Calculated properties

formula; space group; system; theory; computed band gap [eV]; observed
WRuCuAl; Pmmm; at 7.5 GPa; DFT-PBEsol; 0.00; -
trigonal Cd4S2SeTe; P3m1; -; DFT-HSE06; 0.79; -
trigonal molybdenum sulfide selenide; P-3m1; -; DFT-HSE06; 1.05; MoSeS (P3m1): optical gap = 1.68 eV (film, 1 layer, photoluminescence)
monoclinic GeSi5N8; Pm; -; DFT-PBEsol; 3.87; -
orthorhombic GaB3N2As2; Pmm2; -; rSCAN; 0.48; -
wurtzite tin carbide; P6_3mc; biaxially strained by -0.75% in the (0001) plane; GW (G0W0 from PBE); 1.28; -
chalcopyrite cadmium silicon arsenide; I-42d; -; HSEsol; 1.41; band gap = 1.55 eV (chalcopyrite, at Γ)
orthorhombic NbSe2F; Amm2; -; DFT-HSE06; 0.18; -
HfTaPd2Si4; Pm; +1% biaxial strain in the (100) plane; TPSS; 0.00; -
orthorhombic yttrium niobate; Cmmm; under 1.5 GPa pressure; HSE06@PBE; 4.32; YNbO4 (C2/c) at ambient pressure: optical gap = 4.3 eV (luminescence excitation spectrum)
hexagonal HgZnS2 (mercury zinc sulfide); P6_3mc; under 1.5 GPa pressure; DFT-r2SCAN; 0.83; -
sinoite (disilicon dinitride oxide); -; +3% biaxial (001) strain at constant perpendicular cell length; DFT-PBEsol; 4.44; -